First-principles data

Task: estimate the r2SCAN+rVV10 result for PtTaNbTe6 (space group No. 8).
Answer: cell parameter a 13.73 Å, unit-cell edge length b 3.586 Å, lattice constant c 11.27 Å, density ρ 8.317 g/cm³, mean nearest-neighbour distance 2.713 Å and β angle of the conventional unit cell 117.3 degrees

Task: estimate the LDA result for SiSSe (space group No. 14) (+2% axial strain in the [001] direction).
Answer: average electron effective mass 0.56 m_0

Measurements on V2O5 (Pmmn) find a smallest direct gap of 2.3 eV (powder, diffuse reflectance).
Q: What does r2SCAN0 give for vanadia (space group No. 55)?
A: The theoretical min. direct gap is 3.574 eV.

Task: estimate the HSE result for LaPd4Zn (space group No. 216).
Answer: theoretical energy band gap 0.00 eV

Task: estimate the PET-OMAD-S+D3(BJ) (machine-learned potential) result for ordered Ga0.5Al0.5Se (space group No. 187).
Answer: lowest zone-center optical phonon frequency (negative if imaginary) 26.97 cm^-1

Task: estimate the r²SCAN result for TaPdNi2 (space group P4/mmm).
Answer: volume 13.2 Å³/atom

Task: estimate the rVV10 result for C15Bi2O15W3 (space group No. 2).
Answer: theoretical energy band gap 1.89 eV

Task: estimate the HISS+SOC result for CdHg3Te4 (space group I-42m) (-2% biaxial strain in the (100) plane).
Answer: volume 33.8 Å³/atom

Task: estimate the GGA-PBEsol result for MnPd3Ag4 (space group No. 71) (spin-polarized, FM).
Answer: formation energy per atom -0.07 eV per atom

Q: What does MACE-MPA-0 (machine-learned potential) give for ordered NaIn0.5Ga0.5Te2 (space group No. 38) (remark: without LO-TO splitting)?
A: The highest phonon wavenumber at q = 0 (without LO–TO splitting) is 177 cm^-1.

Task: estimate the optPBE-vdW result for ordered Ba0.5Sr0.5Bi2O6 (space group No. 12) (remark: doubtful).
Answer: directionally averaged hole effective mass (harmonic mean) 4.122 m_0

Task: estimate the GGA-PBEsol result for VMnGa (space group I4mm).
Answer: θ_D from the mean sound velocity 496.3 K